1. Mo₃Ti₂HfN₆ (P3m1, No. 156), +0.8% biaxial strain parallel to (0001): PET-OMAD-S (machine-learned potential) E_strain 1.853 meV per atom, direction-averaged in-plane stress σip (positive for tension) 3.638 GPa
2. Nb3CrN4 (Imm2), -1.5% biaxial strain in the (010) plane, other dimensions held: DFT-PBEsol calculated band gap 0.0 eV
3. ZrSe₃ (P2₁/m, No. 11), +1.5% [100] uniaxial strain: GFN1-xTB (tight binding) average volume per atom 22 Å^3/atom; vs experiment: unstrained ZrSe3 (P21/m): volume = 23.89 Å³/atom (diffraction)
4. BiLi₃ (P6₃/mmc, No. 194), +1.6% [11-20] uniaxial strain: PET-OMat-S (machine-learned potential) average volume per atom 22 Å^3/atom
5. CrMoN2 (P-3m1), P-3m1 order with 25% unlike pairs: DFT-PBEsol (remark: doubtful: the cells may differ in a second way, such as a distortion that only some of them made, so their differences needn't come from the stated change) average volume per atom 9 Å^3/atom
6. WHf (R-3m, No. 166): MACE-MPA-0 (machine-learned potential) average volume per atom 19 Å^3/atom
7. ordered Hf₀.₂₅Zr₀.₅Ti₀.₂₅O₂ (I-42m, No. 121), -3% [100] uniaxial strain: mBJ hole effective mass (harmonic mean over directions) 1.998 mₑ
8. ordered Zr₀.₅Ti₀.₅ (Pm-3m, No. 221), constrained to the ZrRh lattice: DFT-PBE (remark: without LO-TO splitting) highest phonon wavenumber at q = 0 (without LO–TO splitting) 230 1/cm
9. SnMoSe₄, 2D sheet: DFT-PBEsol WF 5.2 eV
10. SnMgK₂F₆ (Fm-3m, No. 225), P = 5 GPa: DFT-PBE crystallographic density Dx 3.585 g/cm^3, average nearest-neighbour interatomic distance 2.206 angstrom, mean bond length between the Sn site and its 4 nearest neighbours 2.307 angstrom
11. SnInSr (P6₃/mmc, No. 194): MACE-MPA-0 (machine-learned potential) C44 26.97 GPa, Poisson's ratio (Voigt–Reuss–Hill average) 0.235, speed of sound (longitudinal, polycrystalline) 3.404 km/s, aggregate shear-wave velocity VS 2.004 km/s, ΘD (elastic) 209.8 K
12. RuS2 (P63/mmc): DFT-r2SCAN (remark: doubtful: it includes the strain energy of another functional's geometry) E − E_pyrite 479.0 meV per atom